When Cd₂B (P3̄m1) is calculated with DFT-r2SCAN, the cell volume per atom is 16 Å³/atom.
When AuPbBi (F-43m) is calculated with DFT-HSE06, the cell volume per atom is 29 Å³/atom.
When Sb₂Se (P4/nmm) is calculated with rVV10, the cell volume per atom is 29 Å³/atom.
When TiSi₄C₅ (I4̄) (+1.2% biaxial strain parallel to (001)) is calculated with revTPSS, the cell volume per atom is 11 Å³/atom.
We ran HSE06+D3(BJ) on Hf₂TaSe₃Te₃ (P3m1) (-1.5% biaxial strain parallel to (0001)) and found that its cell volume per atom is 24 Å³/atom.
When ZrMoSe₃Te (P3m1) (-1% biaxial strain parallel to (0001)) is calculated with DFT (LDA), the cell volume per atom is 22 Å³/atom.
We ran DFT-PBEsol on CrRh (Pmma) (4 GPa) and found that its cell volume per atom is 12 Å³/atom.
We ran r2SCAN+D3(BJ) on Pt₄Te₃SSe₄ (Cm) and found that its cell volume per atom is 22 Å³/atom.
When Na2Pd3O4 (Immm) is calculated with DFT-PBEsol, the cell volume per atom is 12 Å³/atom.
We ran HISS on MgZn3O2S2 (C2) and found that its cell volume per atom is 15 Å³/atom.
When VCoSi (F4̄3m) is calculated with DFT-PBEsol, the cell volume per atom is 13 Å³/atom. In experiments on VCoSi (Pnma), the volume is 12.23 Å³/atom (293 K, diffraction).
When thortveitite (scandium disilicate) (C2/m) (-1.5% biaxial strain parallel to (100)) is calculated with DFT-HSE06, the cell volume per atom is 11 Å³/atom. Experimentally, unstrained Sc2Si2O7 (C2/m) has a volume of 11.47 Å³/atom (diffraction).